Calculated properties

N12 predicts that monoclinic NaAsS$_{2}$ in C2/c has a lowest optical phonon at the zone centre (negative if imaginary) of 25.92 cm⁻¹, a mean electronic relative permittivity of 6.496 and a long-wavelength refractive index (mean over directions) of 2.549.

DFT-LDA predicts that tetragonal BaRhIrGa$_{2}$ in I$\bar{4}$m2 has a formation energy of -0.58 eV/atom.

DFT (PBEsol) predicts that fluorite-type SrCl2 in Fm-3m has a volume of 27.5 Å³/atom. Measurements on it find a volume of 28.23 Å³/atom (diffraction).

hybrid DFT (HSE06) predicts that tetragonal TiZn$_{3}$ in P4/mmm has a density of states within about 0.2 eV of the Fermi level of 0.375 states/eV per atom.

HISS gives La3As2Se in Immm (on the lattice of La3As2S) a density of states within about 0.2 eV of the Fermi level of 0.229 states/eV per atom.

hybrid DFT (HSE06) gives orthorhombic CrCu$_{5}$ in Cmmm a volume of 12.8 Å³/atom.

hybrid DFT (HSE06) predicts that Cd2HgZnTe2SeS in Pmm2 has a mean distance from Te to its 4 nearest neighbours of 2.761 Å.

DFT (PBEsol) gives orthorhombic VPd$_{2}$ in Cmcm a longitudinal speed of sound in a polycrystal of 5.430 km/s, a transverse speed of sound in a polycrystal of 2.610 km/s and an elastic Debye temperature of 362.8 K.